Q: What does LDA give for Hf4CN3 (space group R-3m, no. 166) (remark: doubtful: it includes the strain energy of another functional's geometry)?
A: The formation enthalpy is -1.94 eV per atom.

Q: What does r²SCAN give for monoclinic wolframite scandium niobate ((001)-plane biaxial strain: +2%) (remark: doubtful)?
A: The minimum distance from O to its nearest neighbors is 1.889 Å.

Task: estimate the PBE result for Pd5Hg (space group P3m1).
Answer: volume per atom 16.3 Å³ per atom

Task: estimate the Tersoff (force field) result for 4H-Ge (space group P63/mmc) (+5.4% shear strain between [1-100] and [11-20]).
Answer: strain energy 11.91 meV per atom and tangential stress 3.083 GPa

Q: What does r²SCAN give for a sheet of palladium ditelluride?
A: The mean nearest-neighbour distance is 2.607 Å, the thickness excluding van der Waals radii is 1.701 Å, the lattice parameter a is 6.081 Å, the lattice parameter b is 6.400 Å and the Te-site bond length averaged over the 3 nearest neighbours is 2.669 Å.

Task: estimate the MACE-MPA-0 (machine-learned potential) result for alpha-quartz germanium dioxide (space group P3121, no. 152).
Answer: volume per atom 14.4 Å³ per atom
In the lab, it shows a volume of 13.54 Å³/atom (298 K, diffraction).

Q: What does LDA give for CsNC (space group Amm2, no. 38)?
A: The wavenumber of the lowest-lying optical phonon at the Brillouin zone centre (negative if imaginary) is 73.98 cm⁻¹.

Q: What does HSE06 give for CrVTe4 (space group Imma, no. 74) (at a pressure of 2 GPa)?
A: The calculated band gap is 0.00 eV.

Q: What does HSE06@PBE give for β-GaAlO3 ((010) in-plane biaxial strain of +3.6%, no out-of-plane cell relaxation)?
A: The calculated smallest direct gap is 4.433 eV.
Experimentally, GaAlO3 (alloy, R-3c) has a band gap of 6.45 eV (film, XPS energy-loss onset).

Task: estimate the MACE-MPA-0 (machine-learned potential) result for YLaTa2O8 (space group C2, no. 5).
Answer: incompressibility 138 GPa

Task: estimate the PET-MAD-S 1.6+D3(BJ) (machine-learned potential) result for TiSiO4 (space group C2/m).
Answer: volume per atom 9.8 Å³ per atom

Task: estimate the PBE result for Pd3Ni2Sb2 (space group Ibam, no. 72).
Answer: magnetization M 0.00 Bohr magnetons per atom

Q: What does PBEsol give for Mg2ScNbO6 (space group P4/mmm, no. 123)?
A: The conduction-band effective mass is 0.30 m_0.

Task: estimate the r²SCAN result for NbMo3N4 (space group C2/m, no. 12).
Answer: volume per atom 10.2 Å³ per atom

Task: estimate the GLLB-SC result for ordered Ge0.5Si0.5O2 (space group C2, no. 5) ((001)-plane biaxial strain: -3.6%).
Answer: calculated band gap 7.37 eV

Task: estimate the PBE result for CaZn3Se4 (space group Amm2, no. 38).
Answer: formation enthalpy -0.89 eV per atom

Q: What does PBEsol give for hexagonal close-packed platinum?
A: The volume per atom is 15.1 Å³ per atom.
Experimentally, Pt (Fm-3m) has a volume of 15.09 Å³/atom (diffraction).

Task: estimate the r²SCAN result for KScSiO4 (space group P63, no. 173) (constrained to the KAlSiO4 lattice).
Answer: reciprocal of the direction-averaged inverse hole effective mass 2.936 m_0

Task: estimate the Stillinger-Weber (force field) result for ordered Hg0.5Zn0.5S0.5Se0.5 (space group R3m, no. 160) (at a pressure of 1 GPa).
Answer: wavenumber of the lowest-lying optical phonon at the Brillouin zone centre (negative if imaginary) 74.99 cm⁻¹

Q: What does rev-vdW-DF2 give for ordered Sn0.25Ge0.75S (space group Pm, no. 6)?
A: The lattice parameter a is 4.309 Å, the lattice parameter b is 3.765 Å, the c-axis lattice parameter is 10.78 Å, the volumetric mass density is 4.415 g/cc, the mean nearest-neighbour distance is 2.481 Å and the conventional unit-cell parameter β is 90.18 deg.

Q: What does PBEsol give for ordered GaP0.4As0.4Sb0.2 (space group I-4m2, no. 119)?
A: The incompressibility is 70 GPa.

Q: What does CHGNet 0.3.0 (machine-learned potential) give for TiFe3O6 (space group R3, no. 146)?
A: The volume per atom is 10.7 Å³ per atom.

Task: estimate the rev-vdW-DF2 result for ordered In0.5Ga0.5Se (space group P4/ncc, no. 130).
Answer: volume per atom 25.9 Å³ per atom

Task: estimate the mBJ result for MgPb4S3Se2 (space group Cm, no. 8) (sheared by +1.5% between the [001] and [010] axes).
Answer: conduction-band effective mass 0.28 m_0